DFT results

Q: What does PBEsol give for the (101) surface of Bi2O2Te (space group I4/mmm) (11.4 Å film)?
A: The electron affinity is 3.4 eV.

Task: estimate the LDA result for the (010) surface of Ti2SnGeO8 (space group Immm) (9.8 Å film).
Answer: electron affinity 6.8 eV

Task: estimate the HSE06@PBE result for the (001) surface of rutile GeO2 (space group P42/mnm) (5.8 Å film).
Answer: electron affinity 5.6 eV

Q: What does SCAN give for the beta-GaAlO3 (100) surface (11.5 Å thick film)?
A: The electron affinity is 3.2 eV.

Experiment gives HfO2 (phase not stated) an electron affinity of 2.7 eV.
Q: What does HSE06@PBE give for the (100) surface of HfO2 (space group P42/nmc) (3.5 Å film)?
A: The electron affinity is 1.5 eV.

Q: What does HSE06@PBE give for the scheelite-type hafnium germanate (001) surface (7.8 Å thick film)?
A: The electron affinity is 3.3 eV.

Q: What does PBEsol give for the (010) surface of Ga2AlPAs2 (space group Imm2) (4.0 Å film)?
A: The electron affinity is 3.6 eV.

Task: estimate the HSE06@PBE result for the MgZn3O4 (11-20) surface (space group #156) (6.4 Å thick film).
Answer: electron affinity 3.7 eV

Q: What does HSE06@PBE give for the Ga2AlAs3 (010) surface (space group #44) (12.1 Å thick film)?
A: The electron affinity is 3.9 eV.

Task: estimate the PBE+D3 result for an atomically thin sheet of AgInI4 (space group #10) (N = 3 layers).
Answer: electron affinity 5.1 eV

Task: estimate the PBEsol result for the (100) surface of GeSi3O8 (space group Cmmm) (9.1 Å film).
Answer: electron affinity 4.9 eV

Task: estimate the PBE0@PBE result for the CaMg2Bi2 (0001) surface (space group #164) (22.8 Å thick film).
Answer: electron affinity 2.6 eV

Q: What does LDA give for the zircon-type scandium arsenate (110) surface (7.2 Å thick film)?
A: The electron affinity is 5.1 eV.

Q: What does PBEsol give for a sheet of As2SSe2 (remark: doubtful)?
A: The electron affinity is 4.3 eV.

As measured, the (100) surface of Ga2O3 (C2/m) has an electron affinity of 4 eV (single crystal, (100) face, photoemission spectroscopy).
Task: estimate the PBE result for the beta-gallium(III) oxide (100) surface (11.9 Å thick film).
Answer: electron affinity 4.8 eV

Task: estimate the HSE06@PBE result for a slab model of the (10-10) surface of cadmium telluride (thickness ≈ 12 Å, Se substituted for the outermost Te).
Answer: electron affinity 4.1 eV

Q: What does LDA give for the Ga2Al2SiO8 (001) surface (space group #12) (14.9 Å thick film)?
A: The electron affinity is 5.3 eV.

Q: What does r2SCAN give for the beta-zinc pyrovanadate (110) surface (space group #12) (15.1 Å thick film)?
A: The electron affinity is 5.2 eV.

Q: What does PBE+D4 give for the (11-20) surface of Zn2SSe (space group P3m1) (7.8 Å film)?
A: The electron affinity is 3.5 eV.

Q: What does HSE06+D3(BJ) give for the (11-20) surface of SrCaO2 (space group P-6m2) (6.8 Å film)?
A: The electron affinity is 1.1 eV.

Task: estimate the PBEsol result for the In4GaAs5 (11-20) surface (space group #160) (4.2 Å thick film).
Answer: electron affinity 3.7 eV

Task: estimate the r2SCAN result for the Cd2SeTe (11-20) surface (space group #156) (4.4 Å thick film).
Answer: electron affinity 3.4 eV

Q: What does PBEsol give for the NaLiAl2Se4 (010) surface (space group #20) (9.6 Å thick film)?
A: The electron affinity is 3.5 eV.

Task: estimate the r2SCAN result for the Sr2TiSnO6 (100) surface (space group #87) (5.6 Å thick film).
Answer: electron affinity 2.0 eV

Task: estimate the PBE result for the NiAs-type magnesium telluride (10-10) surface (space group #194) (7.3 Å thick film).
Answer: electron affinity 4.1 eV

Q: What does PBEsol give for the double perovskite barium yttrium tantalate (110) surface (space group #225) (11.9 Å thick film)?
A: The electron affinity is 2.7 eV.

Q: What does LDA give for an atomically thin sheet of rhombohedral chromium trichloride (N = 2 layers)?
A: The electron affinity is 5.2 eV.

Q: What does revPBE+D3(BJ) give for the ilmenite magnesium metastannate (11-20) surface (8.0 Å thick film)?
A: The electron affinity is 5.1 eV.

Q: What does PBE give for the Ga3PAs2 (10-10) surface (space group #186) (10.2 Å thick film)?
A: The electron affinity is 3.9 eV.

Q: What does PBE+U give for the zinc metastannate (001) surface (space group #12) (5.9 Å thick film)?
A: The electron affinity is 5.5 eV.

Q: What does PBE+D3(BJ) give for an atomically thin sheet of WSSe (space group #164) (1 layer thick) (remark: doubtful)?
A: The electron affinity is 3.2 eV.

Task: estimate the HSE06@PBE result for the AlB3N3P (010) surface (space group #8) (4.2 Å thick film).
Answer: electron affinity 4.3 eV